Simulation summary

orthorhombic ordered Mg₀.₅Hg₀.₅Se₀.₂₅Te₀.₇₅ (space group Fmm2, no. 42)
functional: r2SCAN
formation enthalpy: -0.67 eV/atom

beta-gallia
functional: MACE-MPA-0 (machine-learned potential)
formation enthalpy: -2.02 eV/atom
experiment: formation enthalpy = -1089.1 kJ/mol (β, monoclinic)

RuCo2NiSi4 (space group R-3m)
functional: PBEsol
remark: doubtful: it includes the strain energy of another functional's geometry
formation enthalpy: -0.52 eV/atom

trigonal TaZrN₂ (space group P-3m1, no. 164)
functional: PET-OMat-S (machine-learned potential)
formation enthalpy: -1.18 eV/atom

tetragonal CuCo₂ (space group I4/mcm, no. 140)
functional: LDA
remark: doubtful: it includes the strain energy of another functional's geometry
formation enthalpy: 0.48 eV/atom

trigonal YMgKH₆ (space group P3m1, no. 156)
functional: r2SCAN
formation enthalpy: -0.34 eV/atom

tetragonal ordered MgHf₀.₅Zr₀.₅O₃ (space group P4/mmm, no. 123)
functional: PBEsol
formation enthalpy: -2.66 eV/atom

orthorhombic TaHfSi₂ (space group Pmmm, no. 47)
functional: r2SCAN
remark: doubtful: it includes the strain energy of another functional's geometry
formation enthalpy: -0.31 eV/atom

orthorhombic Sn₂Au₃Ni₃ (space group Amm2, no. 38)
functional: MACE-MPA-0 (machine-learned potential)
formation enthalpy: 0.00 eV/atom

orthorhombic Zn₅Fe₈B₄ (space group Cmmm, no. 65)
functional: PBE
formation enthalpy: -0.06 eV/atom

monoclinic TaHfSiGe (space group Pm, no. 6)
functional: MACE-MPA-0 (machine-learned potential)
formation enthalpy: -0.48 eV/atom

rhombohedral Ga₅NAs₄ (space group R3m, no. 160)
functional: LDA
formation enthalpy: -0.25 eV/atom

tetragonal ordered PbZr₀.₅Ti₀.₅O₃ (space group P4mm, no. 99)
functional: PBEsol
formation enthalpy: -2.49 eV/atom

tetragonal Ir₂TiTa (space group P4/mmm, no. 123)
functional: r2SCAN
remark: doubtful: it includes the strain energy of another functional's geometry
formation enthalpy: -0.81 eV/atom

NiCu7 (space group C2/m)
functional: PBE
remark: doubtful: it includes the strain energy of another functional's geometry
formation enthalpy: 0.02 eV/atom

monoclinic barium acetylide (space group C2/c, no. 15)
functional: PET-OMAD-S (machine-learned potential)
formation enthalpy: 0.15 eV/atom
experiment: BaC2 (I4/mmm): formation enthalpy = -74.057 kJ/mol (298 K)

tetragonal TiInCN (space group P4/mmm, no. 123)
functional: SevenNet-0 (machine-learned potential)
remark: doubtful: it relaxed to a cell whose proportions differ from the given one's by over 8%
formation enthalpy: -0.07 eV/atom

trigonal ordered CdSe₀.₅Te₀.₅ (space group P3m1, no. 156)
functional: PBE
formation enthalpy: -0.53 eV/atom

orthorhombic Ag₇Pd (space group Pmm2, no. 25)
functional: PW91
remark: doubtful: it includes the strain energy of another functional's geometry
formation enthalpy: 0.01 eV/atom

hexagonal hafnium mononitride (space group P6₃mc, no. 186)
functional: revPBE
formation enthalpy: -1.32 eV/atom
experiment: HfN (B1, Fm-3m): formation enthalpy = -88.2 kcal/mol, or -1.91 eV/atom (298 K)

monoclinic ordered HgSe₀.₄Te₀.₆ (space group Cm, no. 8)
functional: PET-OMAD-S (machine-learned potential)
formation enthalpy: -0.16 eV/atom

monoclinic diphosphorus trisulfide (space group C2/m, no. 12)
functional: PBEsol+D3
remark: doubtful: it includes the strain energy of another functional's geometry
formation enthalpy: -0.24 eV/atom
experiment: P2S3 (phase not stated): formation enthalpy = -0.167 eV/atom (relative to white phosphorus)

tetragonal Sn₂Na (space group I4/mmm, no. 139)
functional: PBE
formation enthalpy: -0.11 eV/atom
experiment: Sn2Na (phase not stated): formation enthalpy = -20 kcal/mol (298 K)

orthorhombic ordered SrHf₀.₅Ti₀.₅O₃ (space group Amm2, no. 38)
functional: PBE
formation enthalpy: -3.26 eV/atom

trigonal Ga₅InP₆ (space group P3m1, no. 156)
functional: PBEsol
formation enthalpy: -0.34 eV/atom

orthorhombic ordered PtSi₀.₅Ge₀.₅ (space group Pmc2₁, no. 26)
functional: PBE
formation enthalpy: -0.55 eV/atom

trigonal PbGeBr₆ (space group P312, no. 149)
functional: revPBE
remark: doubtful: it includes the strain energy of another functional's geometry
formation enthalpy: -0.81 eV/atom

trigonal ReSn₃S₆Se₂ (space group P3m1, no. 156)
functional: PBE
remark: doubtful: it includes the strain energy of another functional's geometry
formation enthalpy: -0.01 eV/atom

KMo2AgC2 (space group P-6m2)
functional: RPBE
formation enthalpy: 0.48 eV/atom

trigonal ordered Ta₀.₅Nb₀.₅P (space group P3m1, no. 156)
functional: PET-OMat-S (machine-learned potential)
formation enthalpy: -0.10 eV/atom

TiS2 (space group P-3m1)
functional: PBE+D3(BJ)
formation enthalpy: -1.41 eV/atom
experiment: formation enthalpy = -1.475 eV/atom (powder, combustion calorimetry)

titania-II
functional: LDA
remark: doubtful: it includes the strain energy of another functional's geometry
formation enthalpy: -3.38 eV/atom
experiment: TiO2 (phase not stated): formation enthalpy = -939.7 kJ/mol (298.15 K)